When TaAl (P-6m2) is calculated with PET-OMAD-S (machine-learned potential), the volume is 17 A^3/atom. When Co5 Fe1 Mn1 Pt1 (Pmmm, no. 47) is calculated with GGA-PBE, the volume is 12 A^3/atom. When HgS (mercuric sulfide) (P3_121, no. 152) (at a pressure of 2 GPa) is calculated with optB88-vdW, the volume is 21 A^3/atom. In experiments on HgS (P3221) at ambient pressure, the volume is 23.55 Å³/atom (diffraction). When CdZnTe2 (P3m1) (at 3 GPa) is calculated with PET-OMat-S+D3(BJ) (machine-learned potential), the volume is 30 A^3/atom. When Se1 Te2 Zn3 (Imm2, no. 44) is calculated with LDA, the volume is 25 A^3/atom. When LiNbO3 (LN) (C2/m, no. 12) is calculated with PET-OMat-S (machine-learned potential), the volume is 13 A^3/atom. In experiments on LiNbO3 (R3c), the volume is 10.55 Å³/atom (diffraction). We ran GGA-PBEsol on MgGeN2 (magnesium germanium nitride) (R3m, no. 160) (at a pressure of 5 GPa) and found that its volume is 12 A^3/atom. We ran r²SCAN on Ge1 O8 Si1 Zr2 (I-4, no. 82) and found that its volume is 10 A^3/atom. We ran GGA-PBE on Al2 Ga10 V9 (C2/m, no. 12) and found that its volume is 16 A^3/atom. When Co2 Pd1 Pt1 Si2 (P-4m2, no. 115) is calculated with GGA-PBE, the volume is 14 A^3/atom. When Nb2O5 (niobia) (P2/m, no. 10) is calculated with optB88-vdW, the volume is 14 A^3/atom. In experiments on Nb2O5 (C2/c), the volume is 11.91 Å³/atom (diffraction). We ran PET-OMAD-S (machine-learned potential) on ordered GaP0.75Sb0.25 (Amm2, no. 38) and found that its volume is 22 A^3/atom.